First-principles data

crystal, space group, method, remark, mean atomic volume [Å^3/atom], measured
rock-salt AgF, Fm-3m, B3LYP, -, 16.1, volume = 14.89 Å³/atom (diffraction)
Li2WO3(TeO3), P21/c, rVV10, -, 12.4, "volume = 12.21 Å³/atom (293 K, diffraction)"
Ga2Y, P6/mmm, r²SCAN0, -, 20.8, volume = 21.10 Å³/atom (diffraction)
orthorhombic copper zinc silicon sulfide, -, revPBE, -, 18.9, "volume = 18.26 Å³/atom (296 K, diffraction)"
rock salt rubidium bromide, -, HSE06 hybrid DFT, -, 42.4, volume = 40.65 Å³/atom (diffraction)
Ga3Pr3Ge2O10S3, P-62c, HSE06+D3, -, 15.2, -
orthorhombic chrome carbide, -, HSEsol, -, 8.9, volume = 8.98 Å³/atom (diffraction)
KAsSe2, Cc, AM05, -, 33.5, KAsSe2 (P1): volume = 30.79 Å³/atom (diffraction)
potassium trimolybdate (K2Mo3O10), C2/c, r²SCAN+rVV10, -, 15.7, volume = 16.02 Å³/atom (diffraction)
B3 beryllium selenide, -, vdW-DF3-opt2, -, 17.1, -
alpha-strontium metatantalate, -, r²SCAN+rVV10, -, 13.0, volume = 13.12 Å³/atom (diffraction)
AlB2-type holmium diboride, -, DFT (PBE), -, 11.9, volume = 11.85 Å³/atom (diffraction)
zircon erbium orthovanadate, -, r2SCAN meta-GGA, -, 12.9, volume = 13.17 Å³/atom (diffraction)
AlB2-type vanadium diboride, P6/mmm, RPBE, -, 8.0, volume = 7.82 Å³/atom (diffraction)
bismuth silicon oxide (Bi12SiO20), I23, r²SCAN+D4, -, 15.6, volume = 15.63 Å³/atom (diffraction)
CsCuZrS3, Cmcm, HSEsol, -, 23.2, -
barium azide (Ba(N3)2), P21/m, revPBE+D3, -, 16.8, -
elpasolite cesium silver bismuth chloride, -, revTPSS, -, 31.9, "volume = 31.43 Å³/atom (293 K, diffraction)"
NaBaP3O9, P212121, PBE+D3, -, 14.1, volume = 14.02 Å³/atom (diffraction)
cubic La2O3, Ia-3, rVV10, -, 18.8, volume = 18.62 Å³/atom (diffraction)
A15 triniobium aluminide, -, DFT (PBEsol), -, 17.0, -
sulvanite-type copper niobium selenide, -, r²SCAN0, -, 23.2, -
B20 RuGe, P213, HSE06+D3, -, 13.5, -
triclinic copper tungstate, P-1, DFT (PBE), -, 12.0, volume = 11.02 Å³/atom (diffraction)
TiAu2, I4/mmm, "PET-OMATPES (a learned potential that was trained on r²SCAN), at its own relaxed structure and not DFT's", -, 16.9, volume = 16.74 Å³/atom (diffraction)
yttrium chromate(V) (YCrO4), I41/amd, r²SCAN+rVV10, -, 13.1, volume = 13.17 Å³/atom (diffraction)
inverse spinel copper ferrite, Imma, revPBE+D3, D3 may have made this false, 10.5, -
monoclinic tungsten dioxide, -, rVV10, -, 11.6, volume = 11.09 Å³/atom (diffraction)
Laves phase Bi2Rb, -, B3LYP, -, 39.6, -
cubic SrF2, Fm-3m, BLYP, -, 17.2, volume = 16.26 Å³/atom (diffraction)
Cr23C6, Fm-3m, vdW-DF3-opt2, -, 9.9, volume = 10.41 Å³/atom (diffraction)
hexagonal tantalum diboride, -, r2SCAN meta-GGA, -, 9.1, volume = 8.98 Å³/atom (diffraction)